Calculated properties

According to HSE06+D3, AsNaO5Ti in P2_1/c, No. 14 has a calculated electronic band gap of 5.0 eV.
At the HSE level, Co4CuGe5Nb3Ti2 in C2, No. 5 shows a calculated electronic band gap of 1.4 eV.
Experimentally, CaSi2 (I41/amd) has a band gap of 0 eV (a metal, no gap). According to r²SCAN, CaSi2 in I41/amd has a calculated electronic band gap of 0.0 eV.
According to HSE, BaHfTe3 in Pnma, No. 62 has a calculated electronic band gap of 0.9 eV.
According to HSE, AsHfO5Tl in Pna2_1, No. 33 has a calculated electronic band gap of 5.1 eV.
At the HSE level, CsPrS2 in R-3m, No. 166 (remark: 4f levels left out) shows a calculated electronic band gap of 3.0 eV.
When BaO3Ti (P4mm) is measured, the band gap is 3.1 eV (powder, diffuse reflectance). At the r²SCAN level, 6H-BaO3Ti shows a calculated electronic band gap of 2.2 eV.
According to HSE, Al2As3Ga in Cc, No. 9 has a calculated electronic band gap of 2.1 eV.
According to r²SCAN, Li2N3Zr2 in R-3m, No. 166 has a calculated electronic band gap of 0.0 eV.
According to r²SCAN+rVV10, BeLiSiSr in Cmcm, No. 63 has a calculated electronic band gap of 0.0 eV.
According to r²SCANh, GeSi4As4 in Pa-3 has a calculated electronic band gap of 1.1 eV.
According to HSE, Ge5P6 in P2_1/m, No. 11 has a calculated electronic band gap of 1.0 eV.
According to HSE, LiAlSiTe4 in Pm has a calculated electronic band gap of 0.7 eV.
When InI3 (P21/c) is measured, the optical gap is 2.71 eV (from a Tauc plot for indirect transitions, at an unstated temperature, by diffuse reflectance, on a powder). At the HSE level, InI3 in P21/c shows a calculated electronic band gap of 3.2 eV.
According to DD-r²SCANH with spin-orbit coupling, CdIn2SnP4 in I-42m has a calculated electronic band gap of 1.3 eV.
In the lab, BeSe (adamantine, F-43m) shows a band gap of 4.3 eV (300 K). At the HSE level, NiAs-type BeSe shows a calculated electronic band gap of 1.0 eV.